DFT results

[PBE] HfPbO4 [P-4m2], at 5 GPa: V/N = 12.0 A^3/atom
[PBE+D3(BJ)] LiF: V/N = 8.1 A^3/atom; vs measured: volume = 8.17 Å³/atom (diffraction)